orthorhombic lanthanum scandium oxide by revPBE+D3 => lattice constant a 5.792 Å, lattice constant b 8.083 Å, lattice constant c 5.666 Å; vs measured: a = 5.791, b = 8.095, c = 5.68 Å (diffraction, on the paper's own axes)
NiSO4 (Cmcm) by AM05 => lattice constant a 5.151 Å, lattice constant b 7.874 Å, lattice constant c 6.297 Å; vs measured: a = 5.155, b = 7.842, c = 6.338 Å (diffraction, on the paper's own axes)
rocksalt terbium(III) nitride by BEEF-vdW => lattice constant a 4.956 Å; vs measured: a = 4.92 Å
hexagonal Ce3Al (P6_3/mmc, hexagonal) by PBE+D3 => lattice constant a 6.610 Å, lattice constant c 5.084 Å; vs measured: a = 7, c = 5.42 Å (polycrystal, X-ray diffraction)
orthorhombic Ag2GeS3 (Cmc2_1, orthorhombic) by BEEF-vdW => lattice constant a 12.087 Å, lattice constant b 7.179 Å, lattice constant c 6.580 Å; vs measured: a = 11.791, b = 7.079, c = 6.344 Å (diffraction, on the paper's own axes)
rutile ZnF2 (P42/mnm) by DFT (PBEsol) => lattice constant a 4.718 Å, lattice constant c 3.128 Å; vs measured: a = 4.72, c = 3.14 Å (rutile)
IrSn2 (Fm-3m) by r2SCAN+D3 => lattice constant a 6.339 Å; vs measured: a = 6.34 Å (cF12)
sperrylite (platinum diarsenide) by vdW-DF-cx => lattice constant a 5.995 Å; vs measured: a = 5.966 Å (diffraction)
tetragonal Nb5Ge3 (I4/mcm, tetragonal) by r2SCAN0 => lattice constant a 10.146 Å, lattice constant c 5.098 Å; vs measured: a = 10.146, c = 5.136 Å (W5Si3 type)
monoclinic Ba3Sr2Ti5O15 (C2/m, monoclinic) by B3LYP => lattice constant a 16.886 Å, lattice constant b 5.634 Å, lattice constant c 6.901 Å, cell angle β 105.80 degrees
OsSe2 (Pa-3) by vdW-DF2 => lattice constant a 6.229 Å; vs measured: a = 5.94 Å (C2 (pyrite type), diffraction)
cubic Laves phase ScNi2 by DFT (r2SCAN) => lattice constant a 6.856 Å; vs measured: a = 6.926 Å (C15 Cu2Mg type)
orthorhombic Cs2CdGe3S8 (P2_12_12_1, orthorhombic) by optB86b-vdW => lattice constant a 7.427 Å, lattice constant b 12.255 Å, lattice constant c 17.162 Å; vs measured: a = 7.419, b = 12.51, c = 17.084 Å (293 K, diffraction, on the paper's own axes)
body-centered cubic elemental lithium by DFT-LDA => lattice constant a 3.362 Å; vs measured: a = 3.51 Å (bcc, higher-temperature allotrope)
KClO4 (Pnma) by PBE0 => lattice constant a 8.933 Å, lattice constant b 5.773 Å, lattice constant c 7.366 Å; vs measured: a = 8.82 Å (oP24, on the paper's own axes)
spinel MnFe2O4 (Fd-3m) by rev-vdW-DF2 => lattice constant a 8.388 Å; vs measured: a = 8.507 Å (partially inverse spinel)
triclinic KAg2SbS3 (P-1, triclinic) by DFT-LDA => lattice constant a 6.584 Å, lattice constant b 9.108 Å, lattice constant c 10.595 Å, cell angle α 90.30 degrees, cell angle β 93.30 degrees, cell angle γ 90.99 degrees
cubic thallium manganese trichloride by B3LYP => lattice constant a 5.127 Å; vs measured: a = 5.025 Å (X-ray powder photographs)
Heusler Co2TiSi by r2SCAN+D3 => lattice constant a 5.684 Å; vs measured: a = 5.747 Å (polycrystal, 295 K, X-ray diffraction)
η-Ti4Ni2O by vdW-DF3-opt2 => lattice constant a 11.236 Å; vs measured: a = 11.3 Å (E9_3)
hexagonal SmPd2Al3 (P6/mmm, hexagonal) by r2SCAN0 => lattice constant a 5.414 Å, lattice constant c 4.170 Å; vs measured: a = 5.413, c = 4.2 Å (diffraction)
orthorhombic CsErZnTe3 (Cmcm, orthorhombic) by revPBE => lattice constant a 4.475 Å, lattice constant b 17.818 Å, lattice constant c 11.816 Å; vs measured: a = 4.36, b = 16.706, c = 11.534 Å (153 K, diffraction, on the paper's own axes)
anosovite-type tritantalum pentanitride by SCAN => lattice constant a 3.852 Å, lattice constant b 10.241 Å, lattice constant c 10.274 Å; vs measured: a = 3.893, b = 10.264, c = 10.264 Å (diffraction, on the paper's own axes)
vacancy-ordered double perovskite Cs2SnBr6 (Fm-3m) by r2SCAN+D3 => lattice constant a 10.840 Å; vs measured: a = 10.826 Å (cubic vacancy-ordered perovskite, powder XRD)